| Compound | Symmetry | System | Functional | Remark | Result | experiment |
|---|---|---|---|---|---|---|
| BaSnGe | P2/c, No. 13 | - | r2SCAN meta-GGA | - | average distance between Sn and its 3 nearest neighbours 2.868 angstrom | - |
| Sb2CrS6 | C2/m, No. 12 | isolated sheet, 1-layer-thick film | rVV10 | - | density of states within about 0.2 eV of the Fermi energy 0.346 states/eV per atom; spin polarization ratio near the Fermi energy -53.41 %; largest local magnetic moment (spin contribution) 2.417 μB | - |
| Zr8C5N3 | R-3m, No. 166 | Cl_{N} defect, site fraction 1/6 | SevenNet-l3i5 (machine-learned potential) | - | energy of substitution 2.1 eV | - |
| PbZnTe2 | - | neutral V_{Zn} defect in a sheet, 36-atom cell, chemical potentials of the pure elements | r²SCAN+rVV10 | doubtful: it includes the strain energy of another functional's geometry | formation energy 1.8 eV | - |
| PtSbSe(11-20) surface | P3m1, No. 156 | film thickness 15.5 Å | r2SCAN meta-GGA | - | workfunction 5.0 eV | - |
| Sc3AgIn2 | P4/mmm, No. 123 | neutral N_{i} defect, cell size N_atoms = 24 | r2SCAN meta-GGA | - | density of states within about 0.4 eV of the Fermi energy 0.661 states/eV per atom | - |
| Ga2Te3 | I4_1md, No. 109 | - | SOGGA | - | calculated largest E_g near the Fermi energy 0.991 eV; calculated occupied-unoccupied gap 0.991 eV | Ga2Te3 (defect zincblende, F-43m): band gap = 1.35 eV |
| ScBi2Se4Cl | C2/m, No. 12 | - | DFT (PBEsol) | - | volume per atom 25 Å³ per atom | - |
| Y3Ni2Si2 | Immm | - | optPBE-vdW | doubtful: it includes the strain energy of another functional's geometry | formation energy -0.7 eV atom⁻¹ | - |
| Co2Cu2Al | I4/mmm | - | DFT (PBEsol) | without LO-TO splitting | top zone-centre optical mode 332 cm⁻¹ | - |
| Ti2SiWC4 | Cm, No. 8 | - | DFT (PBEsol) | - | density of states within about 0.4 eV of the Fermi energy 0.298 states/eV per atom | - |
| BaCuBi(110) surface | I4_1md, No. 109 | film thickness 5.0 Å | DFT (PBEsol) | - | calculated energy gap 0.2 eV | - |
| KTcO3(001) surface | P2_1/m, No. 11 | film thickness 19.6 Å | HISS | - | calculated energy gap 3.5 eV | - |
| K2MoOF5 | I4mm, No. 107 | - | HSE06 hybrid DFT | - | total magnetic moment per atom 0.1 μ_B/atom | - |
| Hf2SnSe6 | C2/m | neutral Se vacancy (next to 3 Hf), 27-atom cell | optB88-vdW | - | calculated occupied-unoccupied gap 0.000 eV | - |
| monoclinic BaBiO3 | C2/m | - | r2SCAN meta-GGA | - | density of states within about 0.4 eV of the Fermi energy 0.047 states/eV per atom | - |
| B4C2SeS | I-4, No. 82 | - | r2SCAN meta-GGA | - | 50th-percentile optical transition energy 7.362 eV; mixing enthalpy with respect to I-42d B2CS and I-42d B2CSe 14.48 meV/atom | - |
| Sc2HfPd3Ge3(010) surface | Amm2, No. 38 | film thickness 17.4 Å | DFT (PBEsol) | - | workfunction 3.6 eV | - |
| TaNb3Mo4 | Pmmm, No. 47 | neutral V_{Mo} defect (next to 6 Nb and 2 Ta), 32-atom cell, chemical potentials of the pure elements | SevenNet-0 (machine-learned potential) | - | formation energy 2.4 eV | - |
| Mg2Pd4AuBi(11-20) surface | R-3m, No. 166 | film thickness 4.5 Å | HSE12s | - | density of states within about 0.2 eV of the Fermi energy 0.394 states/eV per atom | - |
| MgSc2Si2 | P4/mbm, No. 127 | Mn_{Sc} defect, site fraction 1/12 | HSE06 hybrid DFT | - | density of states within about 0.4 eV of the Fermi energy 0.296 states/eV per atom; spin polarization ratio near the Fermi energy 7.80 %; total spin moment per cell 4.048 μB; largest local magnetic moment (spin contribution) 4.381 μB | - |
| RbH3O2 | Cmc2_1, No. 36 | Cs_{Rb} defect, site fraction 1/6 | SOGGA | doubtful: it includes the strain energy of another functional's geometry | energy of substitution 0.0 eV | - |
| Na2ScSbSe2S2 | P2/m, No. 10 | - | SG4 | - | harmonic average of the effective mass of holes over crystal directions 0.333 m0; G_Hill 28.70 GPa; modulus of elasticity (Hill average) 71.21 GPa; maximum zone-centre vibrational frequency of the computational cell 271.4 cm⁻¹; mixing enthalpy with respect to P2/m Na2ScSbSe4 and P2/m Na2ScSbS4 15.11 meV/atom; Hill-averaged Poisson ratio 0.241 | - |
| Cs4RhO4(100) surface | I4/m, No. 87 | film thickness 12.9 Å | HSE06 hybrid DFT | not the ground state | largest local magnetic moment (spin contribution) 1.545 μB | - |
| Rb3Mn2Br7(100) surface | I4/mmm, No. 139 | film thickness 7.9 Å | HSE06 hybrid DFT | not the ground state | valence band maximum below the vacuum level 5.6 eV | - |
| Pt2STe3 | - | neutral V_{S} defect in a sheet, cell size N_atoms = 36 | sX-LDA | - | calculated occupied-unoccupied gap 0.015 eV | - |
| CuSnBiTe3(110) surface | P2_1/m, No. 11 | film thickness 7.7 Å | vdW-DF2 | - | valence band maximum below the vacuum level 4.6 eV | - |
| Ba3Rh2BiO9 | P-3m1, No. 164 | neutral C_{i} defect, 30-atom cell, chemical potentials of the pure elements | TM | doubtful: it includes the strain energy of another functional's geometry | formation energy -0.2 eV | - |
| Ti3FeIr2(110) surface | P4/mmm, No. 123 | film thickness 10.3 Å | vdW-DF | - | calculated energy gap 0.0 eV | - |
| MnAu5In | P4/mmm, No. 123 | neutral V_{Mn} defect, cell size N_atoms = 28 | DFT (PBEsol) | - | density of states within about 0.4 eV of the Fermi energy 0.413 states/eV per atom; spin polarization ratio near the Fermi energy -18.88 %; total spin moment per cell 13.47 μB; largest local magnetic moment (spin contribution) 4.188 μB | - |
| PtS2 | R-3m, No. 166 | isolated sheet, 1-layer-thick film | HSEsol | - | calculated energy gap 2.7 eV | PtS2 (1T layered, P-3m1): band gap = 1.03 eV (few layers, film, 3.8 nm, 77 K, STS) |
| Ba2Pb2Hf3ZrO12 | P-4m2, No. 115 | - | MS1 | doubtful: it includes the strain energy of another functional's geometry | mixing enthalpy with respect to Fm-3m BaPbHf2O6 and Fm-3m BaPbZr2O6 0.070 meV/atom | - |